Computed values

Compound  Space group  Case  Theory  Remark  Result  measured
AgTl₄  Im-3m, no. 229  at a pressure of 2 GPa  DFT-PBEsol  doubtful  density of states N(E) averaged over approximately EF ± 0.2 eV 0.435 states/eV per atom  -
TiTa  Cmmm, no. 65  uniaxially strained by +1.2% along [100]  DFT-PBEsol  -  density of states N(E) averaged over approximately EF ± 0.2 eV 1.835 states/eV per atom; avg. Fermi velocity vF 3.451 10⁵ m/s  -
Ti₂HfCN₂  I4/mmm, no. 139  -  DFT-PBEsol  -  density of states N(E) averaged over approximately EF ± 0.2 eV 0.365 states/eV per atom  -
Ti₂Si₃C₅  R3m, no. 160  in the Sn₂Si₃C₅ lattice  DFT-r2SCAN  -  density of states N(E) averaged over approximately EF ± 0.2 eV 0.353 states/eV per atom  -
β-CoGa  -  -  DFT-PBE  -  density of states N(E) averaged over approximately EF ± 0.2 eV 0.631 states/eV per atom; avg. Fermi velocity vF 2.652 10⁵ m/s; direction-averaged Drude plasma frequency 4.072 eV; directionally averaged resistivity–mean free path product 14.36 10⁻¹⁶ Ω m²  -
ScSbSeTe₂  R3m, no. 160  -  PBE+D3(BJ)  doubtful  density of states N(E) averaged over approximately EF ± 0.2 eV 0.019 states/eV per atom  -
AgHfS₂  R3m, no. 160  -  DFT-PBEsol  -  density of states N(E) averaged over approximately EF ± 0.2 eV 0.371 states/eV per atom; avg. Fermi velocity vF 5.181 10⁵ m/s  -
Pt2AgZn  Pmmm  -1% biaxial strain in the (100) plane  optB88-vdW  -  density of states N(E) averaged over approximately EF ± 0.2 eV 0.334 states/eV per atom; avg. Fermi velocity vF 7.896 10⁵ m/s; strain energy 2.316 meV atom⁻¹; average in-plane stress (tensile positive) -2.352 GPa  -
ordered Sn₀.₅Ge₀.₂₅Si₀.₂₅  Pmm2, no. 25  -  DFT-PBEsol  doubtful  density of states N(E) averaged over approximately EF ± 0.2 eV 0.059 states/eV per atom  -
Bi2TiAlO6  R3  -  RPBE  -  density of states N(E) averaged over approximately EF ± 0.2 eV 0.325 states/eV per atom  -
LaMn2Ge2  I4/mmm  -  AM05  -  density of states N(E) averaged over approximately EF ± 0.2 eV 0.646 states/eV per atom; spin polarization around the Fermi energy -20.92 %; maximum atom-resolved spin moment 2.074 μ_B  ordered moment 3 μB (for Mn, 2 K, neutron diffraction)
TaMoS₄  P-6m2, no. 187  biaxial ε∥ = +2.4%, (0001) plane  DFT-r2SCAN  -  density of states N(E) averaged over approximately EF ± 0.2 eV 0.394 states/eV per atom  -
TiNbO₄  I-4m2, no. 119  -  DFT-PBEsol  -  density of states N(E) averaged over approximately EF ± 0.2 eV 0.633 states/eV per atom; spin polarization around the Fermi energy 52.17 %; maximum atom-resolved spin moment 0.392 μ_B; energy difference ΔE with respect to the I41/a phase -67.99 meV atom⁻¹  -
MoCoIr  Imma, no. 74  -  DFT-r2SCAN  -  density of states N(E) averaged over approximately EF ± 0.2 eV 0.991 states/eV per atom; spin polarization around the Fermi energy -23.86 %; maximum atom-resolved spin moment 1.573 μ_B  -
C16 Zr₂Fe  -  uniaxially strained by +1.5% along [100]  DFT-PBEsol  -  density of states N(E) averaged over approximately EF ± 0.2 eV 1.024 states/eV per atom; strain energy 0.930 meV atom⁻¹; uniaxial tensile stress (negative in compression) 1.018 GPa  -
NiCdCuAl  F-43m, no. 216  -  DFT-PBEsol  -  density of states N(E) averaged over approximately EF ± 0.2 eV 0.373 states/eV per atom; avg. Fermi velocity vF 8.637 10⁵ m/s  -
actinium nitride (AcN)  P6₃mc, no. 186  biaxial ε∥ = +1.5%, (0001) plane  DFT-PBEsol  -  density of states N(E) averaged over approximately EF ± 0.2 eV 0.064 states/eV per atom  -
Mo₂Ni  P-3m1, no. 164  -  DFT-PBEsol  -  density of states N(E) averaged over approximately EF ± 0.2 eV 1.100 states/eV per atom; avg. Fermi velocity vF 3.665 10⁵ m/s; direction-averaged Drude plasma frequency 6.668 eV; ab-plane unscreened plasma frequency 7.630 eV; Drude ħω_p (c-axis component) 4.115 eV; directionally averaged resistivity–mean free path product 6.016 10⁻¹⁶ Ω m²  -
LiAg₃Pd₂H₄  Amm2, no. 38  uniaxially strained by +1% along [100]  rev-vdW-DF2  -  density of states N(E) averaged over approximately EF ± 0.2 eV 0.128 states/eV per atom  -
Ni₃Ga  Pm-3m, no. 221  in the Ni₃Si lattice  DFT-PBEsol  -  density of states N(E) averaged over approximately EF ± 0.2 eV 0.969 states/eV per atom; avg. Fermi velocity vF 2.333 10⁵ m/s; spin polarization around the Fermi energy -27.22 %; maximum atom-resolved spin moment 0.212 μ_B  -
TaSiC2  P3m1  -  revPBE  -  density of states N(E) averaged over approximately EF ± 0.2 eV 0.209 states/eV per atom  -
In₂NP  P3m1, no. 156  in the In₂NAs lattice  PW91  -  density of states N(E) averaged over approximately EF ± 0.2 eV 0.145 states/eV per atom  -
Fe₂PtNi₅  Pmmm, no. 47  -  MS2  -  density of states N(E) averaged over approximately EF ± 0.2 eV 0.613 states/eV per atom; spin polarization around the Fermi energy -52.49 %; maximum atom-resolved spin moment 3.163 μ_B  -
BaZrTe6  Amm2  -3% biaxial strain in the (001) plane  PBE+D3(BJ)  -  density of states N(E) averaged over approximately EF ± 0.2 eV 0.313 states/eV per atom; strain energy 27.27 meV atom⁻¹; average in-plane stress (tensile positive) -5.165 GPa  -